D022 titanium trialuminide [I4/mmm], -3% biaxial strain in the (001) plane by GGA-PBEsol → volume per atom 14.9 Å³ per atom
Al2NAs [Pmn21] by LDA → volume per atom 15.0 Å³ per atom
PdPb4 [Ccce], -1% uniaxial strain along [010] by GGA-PBEsol → volume per atom 26.8 Å³ per atom
Au3Zn2 [R-3m] by GGA-PBE → volume per atom 16.9 Å³ per atom
HfTi7Si8 [Cm], -2.4% uniaxial strain along [010] by PET-OMat-S (machine-learned potential) → volume per atom 15.1 Å³ per atom
zirconium titanate (ZrTiO4) [Cm] by PET-OMAD-S (machine-learned potential) → volume per atom 13.3 Å³ per atom
alpha-tin by GFN1-xTB (tight binding) → volume per atom 34.4 Å³ per atom [expt.: volume 34.19 Å³/atom (diffraction)]
LuGaO3 [P3m1] by RPBE+D3 → volume per atom 13.0 Å³ per atom
PtNiSi4 [R-3m], at 2.5 GPa by GGA-PBEsol → volume per atom 14.4 Å³ per atom
K3MoCl6 [Fm-3m] by GGA-PBEsol → volume per atom 29.6 Å³ per atom
MgZnW2O8 [P2], at 8 GPa by GGA-PBE → volume per atom 10.8 Å³ per atom
SbGa4As5 [I-4] by PET-OMat-S+D3(BJ) (machine-learned potential) → volume per atom 25.0 Å³ per atom
Ga2AlAs3 [P3m1], +0.8% biaxial strain in the (0001) plane by PET-OMAD-S+D3(BJ) (machine-learned potential) → volume per atom 22.4 Å³ per atom
α-tin monoxide [P4/nmm] by r2SCAN+rVV10 → volume per atom 17.1 Å³ per atom [expt.: volume 17.46 Å³/atom (diffraction)]
In5Ga3P8 [C2] by GGA-PBEsol → volume per atom 22.4 Å³ per atom
titanium disulfide (TiS2) [P-3m1] by PBE+D3(BJ) → volume per atom 17.9 Å³ per atom [expt.: volume 19.14 Å³/atom (diffraction)]